DFT results

| Formula | Symmetry | Case | Functional | Remark | Result | measured |
|---|---|---|---|---|---|---|
| Sr2SnTiO6 | P4/mmm | - | revTPSS | - | volume 12.9 Å³/atom | - |
| FeInO3 | R32 | at 4 GPa | GGA-PBEsol | - | volume 11.0 Å³/atom | FeInO3 (P63/mmc) at ambient pressure: volume = 11.67 Å³/atom (296 K, diffraction) |
| Mg2STe | R3m | - | GGA-PBEsol | - | volume 27.5 Å³/atom | - |
| Sn2SeTe | - | sheet | HSE03 | - | CBM depth below vacuum 3.55 eV | - |
| Ta3VS10 | Pm | - | PET-MAD-S 1.6 (machine-learned potential) | without LO-TO splitting | highest phonon wavenumber at q = 0 (without LO–TO splitting) 462 cm-1 | - |
| MgLa2O4 | I4/mmm | - | GGA-PBE | - | m_h* (harmonic average over directions) 1.880 m_e | - |
| grattarolaite (Fe3PO7) | R3m | +1.2% biaxial strain in the (0001) plane | DFT-LDA | not the ground state | largest atomic spin magnetic moment 4.159 μB | unstrained Fe3PO7 (rhombohedral, non-centrosymmetric, R3m): ordered moment = 4.3 μB (powder, for Fe) |
| In4GaSb3N2 | Imm2 | - | PET-MAD-S 1.6 (machine-learned potential) | - | volume 24.2 Å³/atom | - |
| Ni | - | - | GGA-PBE | - | density of states at the Fermi level 1.663 states/eV per atom; Fermi-surface average of v_F 2.965 10⁵ m/s; spin polarization near E_F -79.05 %; shear modulus (VRH average) 97.98 GPa; modulus of elasticity (Hill average) 252.9 GPa; elastic stiffness coefficient c11 284.1 GPa | shear modulus = 76 GPa (typical value), Young's modulus = 207 GPa (fcc, average), C11 = 250.8 GPa (fcc, single crystal, 300 K) |
| HfTiN2 | P4/mmm | +2.4% shear strain between [100] and [001] | DFT-LDA | - | calculated energy band gap 0.00 eV | - |
| δ-HfN | - | at 5 GPa | GGA-PBE | without LO-TO splitting | highest phonon wavenumber at q = 0 (without LO–TO splitting) 497 cm-1 | - |
| KBiHf2O6 | Amm2 | - | SevenNet-0 (machine-learned potential) | - | shear modulus (VRH average) 61.91 GPa; modulus of elasticity (Hill average) 160.8 GPa; isotropic Poisson ratio (VRH) 0.298; polycrystalline P-wave velocity 5.168 km/s; polycrystalline shear wave velocity 2.772 km/s; elastic-constant Debye temperature T_D 378.4 K | - |